Calculated properties

Formula  Symmetry  Case  Theory  Remark  Largest single-site spin moment (m$_{max}$) [Bohr magnetons]  measured
hollandite-type MnO$_{2}$  -  ferromagnetic order  revPBE  -  2.470  MnO2 (P42/mnm): ordered moment = 2.34 μB (for Mn)
ZnCr$_{2}$O$_{4}$  #227  biaxially strained by -2.4% in the (001) plane  LDA+U  not the ground state  2.914  -